With DFT (r2SCAN), we obtain for hexagonal Zr<sub>3</sub>SiB<sub>5</sub> in P-62m, No. 189 a bulk modulus K of 217 GPa.

Calculations on hexagonal BeZrSi in P6<sub>3</sub>/mmc, No. 194 with DFT (r2SCAN) yield a bulk modulus K of 145 GPa.

Calculations on orthorhombic CoYSi in Pnma, No. 62 with DFT (r2SCAN) yield a bulk modulus K of 98 GPa.

With DFT-PBEsol, we obtain for orthorhombic NiCo in Pmma, No. 51 a bulk modulus K of 238 GPa.

With DFT (r2SCAN), we obtain for δ′-NbN in P6<sub>3</sub>/mmc, No. 194 a bulk modulus K of 334 GPa. Measurements on NbN (hexagonal epsilon-NbN, P63/mmc) find a bulk modulus of 373.3 GPa (ceramic, 300 K, ultrasonic interferometry).

Calculations on tetragonal Co<sub>7</sub>Fe<sub>8</sub>B<sub>2</sub> in P4/mbm, No. 127 with DFT (r2SCAN) yield a bulk modulus K of 199 GPa.

Calculations on FeTi2O5F in I41md with r2SCAN+U yield a bulk modulus K of 171 GPa.

With DFT (r2SCAN), we obtain for orthorhombic SrTl<sub>2</sub>O<sub>4</sub> in Pnma, No. 62 a bulk modulus K of 117 GPa.

Calculations on orthorhombic ReWZr in Imma, No. 74 with DFT (r2SCAN) yield a bulk modulus K of 245 GPa.

Calculations on rhombohedral Al<sub>7</sub>ScO<sub>12</sub> in R-3, No. 148 with DFT (r2SCAN) yield a bulk modulus K of 245 GPa.

Calculations on tetragonal AlGaCu<sub>2</sub>S<sub>4</sub> in I-42m, No. 121 with DFT-PBEsol yield a bulk modulus K of 90 GPa.

Calculations on NiCuAl3 in P-3m1 with DFT (r2SCAN) yield a bulk modulus K of 132 GPa.

Calculations on orthorhombic Hf<sub>3</sub>N<sub>2</sub> in Immm, No. 71 with r2SCAN+rVV10 yield a bulk modulus K of 219 GPa.

With DFT-PBEsol, we obtain for Sc2Hf4Al3 in P63/mcm a bulk modulus K of 102 GPa.

Calculations on hexagonal GaMo<sub>2</sub>Hf<sub>4</sub>C<sub>5</sub> in P6<sub>3</sub>/mmc, No. 194 with DFT (r2SCAN) yield a bulk modulus K of 233 GPa.

With DFT (r2SCAN), we obtain for Y2Pa3C7 in I4/mmm a bulk modulus K of 156 GPa.

Calculations on Ta2Cr3Ge in R-3m with DFT (r2SCAN) yield a bulk modulus K of 247 GPa.

Calculations on tetragonal Ga<sub>5</sub>Be<sub>2</sub>Si<sub>2</sub>BAs<sub>10</sub> in I-4, No. 82 with DFT (r2SCAN) yield a bulk modulus K of 81 GPa.

With DFT (r2SCAN), we obtain for tetragonal VAl<sub>2</sub>O<sub>4</sub> in P4<sub>1</sub>22, No. 91 a bulk modulus K of 219 GPa.

With DFT (r2SCAN), we obtain for Hf3Si in P42/n a bulk modulus K of 134 GPa.

With DFT (r2SCAN), we obtain for orthorhombic Be<sub>2</sub>OsNi<sub>2</sub>Pa in Cmmm, No. 65 a bulk modulus K of 193 GPa.

With DFT (r2SCAN), we obtain for tetragonal Ti<sub>2</sub>ScC<sub>3</sub> in I4/mmm, No. 139 a bulk modulus K of 220 GPa.

Calculations on rhombohedral In<sub>3</sub>ClF<sub>2</sub> in R3, No. 146 with r2SCAN+rVV10 yield a bulk modulus K of 18 GPa.

With DFT (r2SCAN), we obtain for hexagonal SnTi<sub>6</sub>O in P6<sub>3</sub>/m, No. 176 a bulk modulus K of 129 GPa.